Al<sub>2</sub>Mg<sub>3</sub>P<sub>4</sub> in C2/c (P = 6 GPa) was studied in DD-PBE0, where its E<sub>onset</sub> (α = 10 μm⁻¹) equals 3.260 eV, its 589 nm reflectivity equals 27.55 %, its refractive index at a wavelength of 589 nm equals 3.210, its imaginary part of the refractive index at 589 nm equals 0.001, its refractive index at a wavelength of 193 nm equals 1.885 and its imaginary part of the refractive index at 193 nm equals 2.982.
Co<sub>5</sub>Pd<sub>2</sub> in Immm (opposite spins on successive (110) layers) was studied in GGA-PBEsol, where its net spin moment equals 0.00 μB per atom.
AsGa<sub>2</sub>Te in P6<sub>3</sub>/mmc was studied in GGA-PBEsol (remark: doubtful), where its DOS near E<sub>F</sub> (about ±0.2 eV) equals 0.390 states/eV per atom.
Fe<sub>2</sub>HfMg<sub>4</sub>Rh<sub>8</sub>Zr in I4/mmm was studied in PET-OMat-S (machine-learned potential), where its mean atomic volume equals 15.2 Å^3/atom.
Within GGA-PBEsol, InLaSr<sub>2</sub>Te<sub>4</sub> in P2/m is found to have a ΔH<sub>f</sub> of -1.33 eV per atom.
Within rVV10, C<sub>12</sub>H<sub>12</sub>N<sub>2</sub>Se<sub>2</sub> in P-1 (P = 3 GPa) is found to have a mean atomic volume of 9.2 Å^3/atom.
Co<sub>5</sub>Fe in Cmmm was studied in GGA-PBEsol, where its mean atomic volume equals 10.6 Å^3/atom.
Within SevenNet-l3i5 (machine-learned potential), La2Mo2C3 in C2/m (remark: without LO-TO splitting) is found to have an ω<sub>max</sub>(Γ) of 592 cm⁻¹.
As measured, RuV (Pm-3m) at ambient pressure has a volume of 13.50 Å³/atom (diffraction). B2 RuV in Pm-3m (P = 8 GPa) was studied in r²SCAN, where its mean atomic volume equals 13.0 Å^3/atom.
CdMg<sub>4</sub>S<sub>6</sub>Zn in P2/m (P = 8 GPa) was studied in r²SCAN+D4, where its mean atomic volume equals 16.3 Å^3/atom.
SrCaF4 in P4/mmm (-1% biaxial strain in the (001) plane) was studied in GGA-PBEsol, where its CBM effective mass equals 0.55 m_0.
Within PET-OMat-S (machine-learned potential), CuGe<sub>2</sub>MnSr in C2 (remark: not the ground state) is found to have a mean atomic volume of 19.4 Å^3/atom.
MgAg2SiTe4 in I-42m (-1% uniaxial strain along [110]) was studied in PET-OMAD-S (machine-learned potential), where its energy relative to the unstrained structure equals 0.415 meV per atom and its uniaxial stress σ (positive in tension) equals -0.386 GPa.
Within DFT-LDA, GaPd<sub>5</sub>Zr in P4/mmm (+2% [001] uniaxial strain, lateral dimensions fixed) is found to have a DOS near E<sub>F</sub> (about ±0.2 eV) of 0.179 states/eV per atom.
Within DFT-LDA, InSbSn in I4mm (remark: doubtful: it includes the strain energy of another functional's geometry) is found to have a ΔH<sub>f</sub> of 0.07 eV per atom.
UNi6Ge6 in P6/mmm was studied in SevenNet-l3i5 (machine-learned potential) (remark: without LO-TO splitting), where its ω<sub>max</sub>(Γ) equals 306 cm⁻¹.
Within MACE-MPA-0+D3(BJ) (machine-learned potential), BrGeH<sub>3</sub> in Cmc2<sub>1</sub> (remark: doubtful: it relaxed to a cell whose proportions differ from the given one's by over 8%) is found to have a lowest zone-center optical phonon frequency (negative if imaginary) of 48.29 cm⁻¹.
In the lab, unstrained BiFeO3 (R3c) shows an ordered moment of 3.8 μB (for Fe, approximate). Within PBEsol+U, tetragonal BiFeO<sub>3</sub> (uniaxial [110] strain of +1.2%) is found to have a maximum atom-resolved spin moment of 3.989 Bohr magnetons.
In experiments on Mn3Ga (cubic D0_3, Fm-3m), the saturation moment per atom is 0.133 μB (film, 300 K, on V-buffered MgO, possible atomic disorder). cubic Mn3Ga in Fm-3m (+1% biaxial strain in the (111) plane) was studied in GGA-PBEsol, where its net spin moment equals 0.01 μB per atom.
Within r²SCAN, O<sub>6</sub>SrTa<sub>2</sub> in P-31m ((10-10) biaxial strain, ε = -1.2%) (remark: doubtful) is found to have a CBM effective mass of 1.53 m_0.
ZnIn3AsSe4 in P1 was studied in PET-MAD-S 1.6+D3(BJ) (machine-learned potential), where its mean atomic volume equals 27.1 Å^3/atom.
Pb2ZnS3 in I4/mmm was studied in DFT-LDA (remark: doubtful: it includes the strain energy of another functional's geometry), where its ΔH<sub>f</sub> equals -0.52 eV per atom.
Within B1WC, Mo<sub>2</sub>S<sub>8</sub>Ti in P-3m1 is found to have a computed bandgap of 0.85 eV.
AlNi<sub>4</sub>Zr<sub>5</sub> in P4/m was studied in DFT-LDA, where its computed bandgap equals 0.00 eV.